Computed values

| Formula | Space group | Functional | Rigidity modulus [GPa] | Modulus of elasticity [GPa] | experimental value |
|---|---|---|---|---|---|
| Li$_{14}$MgF$_{16}$ | I4/mmm, no. 139 | DFT-r2SCAN | 50 | 121 | - |
| Li2RuWO6 | R3 | r2SCAN+U | 101 | 250 | - |
| Hg4PoTe3 | P3121 | r2SCAN+rVV10 | 14 | 35 | - |
| CoNiSi | Pnma | DFT-r2SCAN | 94 | 246 | - |
| Li$_{3}$Nb$_{2}$O$_{6}$ | R32, no. 155 | DFT-r2SCAN | 98 | 244 | - |
| Bi$_{2}$Fe$_{2}$O$_{7}$ | Ima2, no. 46 | DFT-r2SCAN | 60 | 153 | - |
| Mn$_{2}$Co$_{12}$P$_{7}$ | R-3, no. 148 | DFT-r2SCAN | 108 | 278 | - |
| Sr$_{2}$LaTaO$_{6}$ | Pc, no. 7 | DFT-r2SCAN | 55 | 145 | - |
| Mn$_{10}$Ga$_{3}$Ge$_{3}$ | P-62m, no. 189 | DFT-PBEsol | 60 | 156 | - |
| tellurium dioxide | P2$_{1}$/c, no. 14 | r2SCAN+rVV10 | 15 | 38 | TeO2 (amorphous): Young's modulus = 50.7 GPa (298 K, ultrasonic); TeO2 (tetragonal, P41212): shear modulus = 18.99 GPa (298 K, Hill average from single-crystal constants, ultrasonic pulse) |
| chalcopyrite CuInSe2 | I-42d | r2SCAN+rVV10 | 23 | 61 | shear modulus = 21.81 GPa (polycrystal, 295 K, from pulse-echo speeds of sound), Young's modulus = 68.8 GPa (chalcopyrite, ultrasound) |
| InZr$_{3}$F$_{13}$ | R-3m, no. 166 | r2SCAN+rVV10 | 21.3 | 55.3 | - |
| CaScCCl | P63mc | DFT-r2SCAN | 28 | 74 | - |
| Ni$_{2}$Pd$_{2}$H | P4/mmm, no. 123 | DFT-PBEsol | 71 | 190 | - |
| HfZr$_{8}$Os$_{3}$B$_{12}$ | Pmm2, no. 25 | DFT-r2SCAN | 176 | 423 | - |
| MgAl2Se4 | I-4 | DFT-r2SCAN | 21 | 54 | - |
| lithium phosphate | Pnma, no. 62 | DFT-r2SCAN | 44 | 111 | - |
| MnTiTe$_{2}$ | R-3m, no. 166 | DFT-r2SCAN | 33 | 82 | - |
| Ni3CuAl4 | P4/mmm | DFT-r2SCAN | 79 | 205 | - |
| RhPS | Pca2$_{1}$, no. 29 | DFT-r2SCAN | 113 | 278 | - |
| Fe$_{7}$CoRh$_{6}$ | P4/mmm, no. 123 | DFT-r2SCAN | 88 | 232 | - |
| La$_{5}$GdO$_{8}$ | P3m1, no. 156 | DFT-r2SCAN | 35 | 94 | - |
| Zr3N4 | R-3m | DFT-r2SCAN | 77.3 | 207 | Zr3N4 (Pnma): Young's modulus = 171.5 GPa (film, mean of five paired hardness and modulus readings) |
| Fe$_{2}$CuBe$_{2}$Al | P4/mmm, no. 123 | DFT-r2SCAN | 82 | 207 | - |
| Sr$_{2}$Co$_{2}$O$_{5}$ | Pnma, no. 62 | r2SCAN+U | 54 | 141 | - |
| Zr$_{8}$MnRu$_{3}$O$_{2}$ | R-3m, no. 166 | DFT-r2SCAN | 76 | 197 | - |
| Fe$_{7}$B$_{3}$ | P6$_{3}$mc, no. 186 | DFT-PBEsol | 102 | 268 | - |
| MgBeSiC$_{2}$ | P3m1, no. 156 | DFT-r2SCAN | 135 | 318 | - |
| ThCr2Si2-type SrCo$_{2}$Si$_{2}$ | - | DFT-r2SCAN | 67 | 159 | - |
| CdMn2UO6 | R3 | r2SCAN+U | 42 | 115 | - |
| BaLaV$_{2}$O$_{6}$ | P4/mmm, no. 123 | DFT-r2SCAN | 104 | 263 | - |
| Zr4NbWN6 | Pm | DFT-r2SCAN | 163 | 411 | - |